Calculated properties

chalcopyrite cadmium silicon diarsenide by r2SCAN meta-GGA → calculated band gap Eg 1.08 eV; vs experimental value: band gap 1.55 eV (chalcopyrite, at Γ)
copper aluminum dioxide (R-3m) by DFT (PBEsol) → lowest q = 0 optical phonon frequency ν_opt (minus sign if imaginary) -125.8 cm⁻¹
Co3Fe (Pm-3m) by DFT-LDA (remark: doubtful) → mean carrier speed at the Fermi energy 2.623 10⁵ m/s
AsBrNaY (R3m), external pressure of 2 GPa by GW (G₀W₀@PBE) → calculated band gap Eg 2.74 eV
NaLiNb2O6 (R3), -2.4% biaxial strain in the (0001) plane by GLLB-SC → calculated band gap Eg 5.64 eV
Ag7Cd (Cmmm), (010) in-plane biaxial strain of -2% by PET-OMat-S (machine-learned potential) → energy difference ΔE with respect to the unstrained lattice 3.543 meV atom⁻¹, mean biaxial stress (tension positive) -1.557 GPa
Ba2Mn2OSb2 (P6_3/mmc), (0001) in-plane biaxial strain of +2%, no out-of-plane cell relaxation by DFT (PBEsol) → ⟨dNN⟩ 2.549 Å, shortest Ba nearest-neighbour distance 2.736 Å, largest Ba–ligand distance in the first coordination shell 3.544 Å
GePtSiTi (Pmc2_1), (001) in-plane biaxial strain of +4.5% by r2SCAN meta-GGA → D(E) averaged from about 0.2 eV below to about 0.2 eV above EF 0.534 states/eV per atom, energy difference ΔE with respect to the unstrained lattice 31.11 meV atom⁻¹, mean biaxial stress (tension positive) 6.698 GPa
MgCd3Zn2O6 (P3m1), +1.12% shear strain between [11-20] and [1-100] by MACE-MPA-0+D3(BJ) (machine-learned potential) → energy difference ΔE with respect to the unstrained lattice 0.148 meV atom⁻¹, τ 0.298 GPa
F3LiV (R-3), (0001) in-plane biaxial strain of -4.5% by WC → maximum site-projected spin moment 1.980 Bohr magnetons
AlBi2O6Ru (I4/m) by LDA+U → calculated band gap Eg 0.00 eV
Al11Ni2TaTi2 (P4mm), (100) in-plane biaxial strain of +1% by DFT (PBEsol) → D(E) averaged from about 0.4 eV below to about 0.4 eV above EF 0.408 states/eV per atom
SnTa3Te6 (P6_3/mcm) by PW91 (remark: doubtful) → D(E) averaged from about 0.4 eV below to about 0.4 eV above EF 0.379 states/eV per atom
GePt4Si3 (Pm), uniaxially strained by -0.5% along [010] by DFT (PBEsol) → a 5.640 Å, cell parameter along the b axis 3.605 Å, unit-cell edge length c 5.982 Å, mass density 12.80 g cm⁻³, ⟨dNN⟩ 2.432 Å, shortest Ge nearest-neighbour distance 2.506 Å
LiMg14Ti (Amm2) by PET-OMat-S (machine-learned potential) → E_f 0.05 eV atom⁻¹
Ag5CuSn2 (P2_1/m), uniaxially strained by +2.4% along [001], zero transverse strain by DFT (PBEsol) → D(E) averaged from about 0.4 eV below to about 0.4 eV above EF 0.260 states/eV per atom, energy difference ΔE with respect to the unstrained lattice 3.753 meV atom⁻¹, longitudinal stress in uniaxial tension (+) or compression (−) 2.907 GPa
CdHgMn2S4 (P3m1) by r2SCAN meta-GGA (remark: not the ground state) → calculated band gap Eg 0.49 eV
Pb2AlTaO6 (P4/mmm) by DFT-LDA (remark: doubtful) → average ε∞ 6.741
Co5NiRu (Cm), uniaxially strained by -1.2% along [010] by PET-OMat-S (machine-learned potential) → volume 11.2 Å^3/atom
titanium monosilicide (P6_3/mmc) by r2SCAN meta-GGA → bulk modulus B0 116 GPa
In3O14V5 (P31m) by PBE+U → magnetic moment per atom 0.00 μ_B/atom
P4Si3 (Fd-3m) by r2SCAN meta-GGA → E_f -0.01 eV atom⁻¹
fergusonite lanthanum orthoniobate (C2/c), (001) in-plane biaxial strain of +1.5% by HSE06@PBE → calculated band gap Eg 5.72 eV; vs experimental value: unstrained LaNbO4 (monoclinic fergusonite, C2/c): band gap 4.35 eV (powder, UV-vis diffuse reflectance)
Al2Th3 (P4/mbm) by PET-MAD-S 1.6 (machine-learned potential) → lowest q = 0 optical phonon frequency ν_opt (minus sign if imaginary) 47.32 cm⁻¹